Simulation summary

When intermetallic Ir6Pt (No. 166) is calculated with PBE, the unit-cell parameter a is 2.745 Å, the c is 47.09 Å, the ρ_calc is 21.86 g/cc, the average nearest-neighbor distance ⟨d_NN⟩ is 2.720 Å, the shortest center-to-vertex distance in the Pt coordination polyhedron is 2.745 Å and the longest Pt bond length in the first coordination shell is 2.798 Å.

We ran PBEsol on Mn3Fe3Ni4 (P4/mmm) (remark: doubtful) and found that its unit-cell parameter a is 2.439 Å, its c is 17.71 Å, its ρ_calc is 8.939 g/cc, its average nearest-neighbor distance ⟨d_NN⟩ is 2.437 Å, its shortest center-to-vertex distance in the Fe coordination polyhedron is 2.431 Å and its longest Fe bond length in the first coordination shell is 2.493 Å.

When C1 Ca2 O6 Si1 (No. 155) (+1.2% biaxial strain in the (0001) plane) is calculated with PBE, the unit-cell parameter a is 5.327 Å, the c is 16.75 Å, the ρ_calc is 2.616 g/cc, the average nearest-neighbor distance ⟨d_NN⟩ is 1.626 Å, the shortest center-to-vertex distance in the C coordination polyhedron is 1.307 Å and the longest C bond length in the first coordination shell is 1.307 Å.

When Mg4HfTiO8 (magnesium hafnium titanium oxide) (No. 17) (+1.6% biaxial strain in the (001) plane) is calculated with r2SCAN, the unit-cell parameter a is 6.138 Å, the lattice constant b is 6.171 Å, the c is 8.351 Å, the ρ_calc is 4.742 g/cc, the average nearest-neighbor distance ⟨d_NN⟩ is 1.983 Å and the shortest center-to-vertex distance in the Hf coordination polyhedron is 2.032 Å.

We ran PBE on SnBi2Te4 (tin bismuth telluride) (No. 119) (at 4 GPa) and found that its unit-cell parameter a is 6.154 Å, its c is 12.12 Å, its ρ_calc is 7.575 g/cc, its average nearest-neighbor distance ⟨d_NN⟩ is 3.045 Å, its shortest center-to-vertex distance in the Bi coordination polyhedron is 3.053 Å and its longest Bi bond length in the first coordination shell is 3.154 Å. Experimentally, SnBi2Te4 (trigonal, R-3m) at ambient pressure has a density of 7.49 g/cm³ (calculated from lattice parameters).

We ran r2SCAN on As1 Ga1 In3 Sb3 (No. 25) and found that its unit-cell parameter a is 4.480 Å, its lattice constant b is 4.503 Å, its c is 12.67 Å, its ρ_calc is 5.550 g/cc, its average nearest-neighbor distance ⟨d_NN⟩ is 2.721 Å and its shortest center-to-vertex distance in the Sb coordination polyhedron is 2.683 Å.

We ran PBE on MgTm4Ni (F-43m) and found that its unit-cell parameter a is 13.41 Å. Experiment gives it a = 13.429 Å (X-ray diffraction).

When Ge3 Si1 (No. 160) (+1.2% biaxial strain in the (11-20) plane) is calculated with PBEsol, the unit-cell parameter a is 4.007 Å, the c is 19.68 Å, the ρ_calc is 4.518 g/cc, the average nearest-neighbor distance ⟨d_NN⟩ is 2.434 Å, the shortest center-to-vertex distance in the Si coordination polyhedron is 2.425 Å and the longest Si bond length in the first coordination shell is 2.447 Å.

We ran PBE+U on CuFeMnO4 (copper iron manganese oxide) (No. 63) and found that its unit-cell parameter a is 5.649 Å, its lattice constant b is 8.824 Å and its c is 6.229 Å.

We ran PBE on rock-salt silver bromide and found that its unit-cell parameter a is 5.838 Å, its ρ_calc is 6.267 g/cc and its average nearest-neighbor distance ⟨d_NN⟩ is 2.919 Å. In the lab, it shows a = 5.77 Å (sodium chloride structure, 298 K) and a density of 6.473 g/cm³ (rock-salt).

We ran PBE on europium(II) carbonate (No. 160) (at 3 GPa) and found that its unit-cell parameter a is 5.106 Å, its c is 8.297 Å, its ρ_calc is 5.638 g/cc, its average nearest-neighbor distance ⟨d_NN⟩ is 1.544 Å, its shortest center-to-vertex distance in the C coordination polyhedron is 1.298 Å and its longest C bond length in the first coordination shell is 1.298 Å.

We ran PBEsol on intermetallic PdNi6Al (No. 123) (+0.8% biaxial strain in the (001) plane) and found that its unit-cell parameter a is 3.590 Å, its c is 6.996 Å, its ρ_calc is 8.940 g/cc, its average nearest-neighbor distance ⟨d_NN⟩ is 2.489 Å, its shortest center-to-vertex distance in the Pd coordination polyhedron is 2.539 Å and its longest Pd bond length in the first coordination shell is 2.541 Å.